Simulation summary

PBE+D3 gives a neutral Cu interstitial defect (Cu_i) in rock-salt MgS (32-atom cell) a calculated largest spacing between adjacent energy levels near the Fermi level of 2.649 eV and a calculated highest occupied to lowest unoccupied eigenvalue gap of 0.000 eV.

GGA-PBE predicts that C substituting for N in TaRuN [P4/nmm] (1 in 8) has an a-axis length of 3.035 angstrom, a unit-cell parameter c of 7.931 angstrom, an average nearest-neighbor distance at the 6-coordinate dopant site of 2.146 angstrom and a volumetric strain based on volume per atom of 0.134 %.

GGA-PBEsol predicts that trigonal ordered GaP0.5As0.5(11-20) surface [P3m1, trigonal] (7.9 Å film) has a calculated band-gap energy of 1.50 eV. As measured, bulk GaP0.5As0.5 (alloy, F-43m) has a band gap of 2.0 eV (300 K).

non-SCC DFTB+LJ (tight binding) gives a neutral C vacancy defect (v_C) (site 2 of 3) in tetragonal SiC7 [P-42m, tetragonal] (under -1% of biaxial strain in the (001) plane, 32-atom cell) a calculated largest spacing between adjacent energy levels near the Fermi level of 4.032 eV and a calculated highest occupied to lowest unoccupied eigenvalue gap of 1.954 eV.

RPBE gives TaNbS4 [P2/m] a calculated band-gap energy of 0.00 eV.

GGA-PBE gives triclinic Na2ZrSe3 [P-1, triclinic] a calculated band-gap energy of 1.21 eV.

RPBE predicts that rutile SnO2(100) surface (7.2 Å film) has an ionisation energy of 7.69 eV. Experimentally, SnO2 (P42/mnm) has an ionisation energy of 7.9 eV (valence band maximum relative to vacuum).

LDA predicts that HfTaC2 [P4/mmm] has a density of states within about 0.4 eV of the Fermi energy of 0.239 states/eV per atom.

LDA gives a 2D sheet of monoclinic Pb3SnI8 [P2/m, monoclinic] (2 layers) an E_vac − E_CBM of 4.19 eV.

LDA gives neutral Sn on the Ge site (Sn_Ge) in trigonal Si3GeSn2 [P3m1, trigonal] (24-atom cell, from the pure elements) (remark: doubtful: it includes the strain energy of another functional's geometry) an E_form of 0.31 eV.

GGA-PBEsol predicts that tetragonal AuCuBi(100) surface [P4/nmm, tetragonal] (4.2 Å film) has a ⟨d_NN⟩ of 2.658 angstrom, an extent of the slab's atomic coordinates along the surface normal of 2.303 angstrom and a shortest interatomic distance of 2.623 angstrom.

GGA-PBEsol gives monoclinic MnFeGe2 [P21, monoclinic] an E_form of -0.19 eV/atom.

optB88-vdW gives a neutral Sn vacancy (next to 3 C) in Sn3Si5C4Ge4 [P3m1] (48-atom cell, from the pure elements) (remark: doubtful: it includes the strain energy of another functional's geometry) an E_form of 0.43 eV.

GGA-PBE predicts that hexagonal ordered Ta0.5Nb0.5N(11-20) surface [P-6m2, hexagonal] (5.9 Å film) has a density of states within about 0.2 eV of the Fermi energy of 0.540 states/eV per atom.

GGA-PBEsol gives a neutral Te vacancy defect (v_Te) (site 4 of 6) in triclinic Te11Se [P1, triclinic] (36-atom cell) an average displacement of first-nearest-neighbor atoms away from the defect site of -0.064 angstrom and a largest displacement of a host atom of 0.200 angstrom.

PET-OMat-S (machine-learned potential) gives monoclinic Ru2GaBi [P21, monoclinic] an E_form of 0.21 eV/atom.

PBE+rVV10L+U gives a 2D sheet of VCr3O4Br4 (remark: doubtful: it includes the strain energy of another functional's geometry) a mixing enthalpy ΔH_mix with respect to VOBr and CrOBr in the same 2D structure of -31.99 meV per atom.

MS2 predicts that trigonal PbAlGeH [P3m1, trigonal] has a density of states within about 0.4 eV of the Fermi energy of 0.162 states/eV per atom.

GGA-PBEsol gives a 2D sheet of Ga6Se3TeS2 an E_form of -0.54 eV/atom.

r²SCAN gives Sb on the Ge site (Sb_Ge) in rhombohedral ordered Ge1.5Si1.5N4 [R3, rhombohedral] (1 in 6) a net magnetic moment of the simulation cell (spin only) of 0.999 μB and a maximum spin magnetic moment on a single atom of 0.213 μB.

GGA-PBEsol predicts that trigonal ordered Hg0.5Zn0.5Te(11-20) surface [P3m1, trigonal] (4.5 Å film) (remark: doubtful: it includes the strain energy of another functional's geometry) has a specific surface energy of 0.17 J/m2.

GGA-PBEsol predicts that tetragonal TiCo2Al(110) surface [P4/mmm, tetragonal] (4.1 Å film) has a density of states within about 0.2 eV of the Fermi energy of 0.852 states/eV per atom.

r²SCAN predicts that tetragonal Pd4S(100) surface [P-421c, tetragonal] (5.1 Å film) (remark: doubtful: it includes the strain energy of another functional's geometry) has a specific surface energy of 1.05 J/m2.

rVV10 predicts that a sheet of GeSb2Se2Te2 [R3m] (1 layer) (remark: doubtful) has an E_vac − E_CBM of 4.19 eV.

GGA-PBE predicts that zinc-blende InP [F-43m, cubic] has a G_H of 31.43 GPa, an E_VRH of 80.21 GPa, an elastic tensor component C11 of 87.13 GPa, an elastic tensor component C12 of 45.97 GPa, an elastic tensor component C44 of 41.75 GPa and a VRH Poisson's ratio of 0.276. Measurements on it find a shear modulus of 34.3 GPa (isotropic average of measured elastic constants), a Young's modulus of 93.8 GPa (zincblende, isotropic polycrystal average), a C11 of 101.1 GPa (zincblende, 300 K), a C12 of 57.6 GPa (cubic ZnS structure), a C44 of 46 GPa (cubic ZnS structure) and a Poisson's ratio of 0.36.

GGA-PBE gives alpha-CaF2(111) surface (15.7 Å film) an E_vac − E_CBM of 1.40 eV.

PET-OMat-S (machine-learned potential) predicts that cubic Ba2Si(111) surface [Fm-3m, cubic] (18.5 Å film) has a specific surface energy of 0.27 J/m2.

PET-OMAD-S (machine-learned potential) gives orthorhombic Sc2Ta2GaAs [F222, orthorhombic] a cell volume per atom of 17.6 Å3/atom.

RPBE gives the (0001) surface of corundum-type In2O3 [R-3c] (12.3 Å film) a calculated E_g^dir of 1.276 eV. Experimentally, bulk In2O3 (cubic bixbyite, Ia-3) has a band gap of 2.7 eV (single crystal, photoemission).

SevenNet-0 (machine-learned potential) predicts that Ni8TiGeSi6 [R3] has an incompressibility of 172 GPa.

GGA-PBEsol predicts that Bi on the Sn site (Bi_Sn) in trigonal ordered Sn0.25Si0.75C [P3m1, trigonal] (1 in 4) (remark: doubtful) has a net magnetic moment of the simulation cell (spin only) of 0.373 μB and a maximum spin magnetic moment on a single atom of 0.088 μB.

GGA-PBE gives As on the Si site (As_Si) (next to 3 Mo, 5 Si and 2 W) in monoclinic W2MoSi6 [C2/m, monoclinic] (1 in 18) an a-axis length of 8.530 angstrom, a unit cell dimension b of 3.238 angstrom, a unit-cell parameter c of 9.703 angstrom, an average nearest-neighbor distance at the 10-coordinate dopant site of 2.668 angstrom and a volumetric strain based on volume per atom of 0.964 %.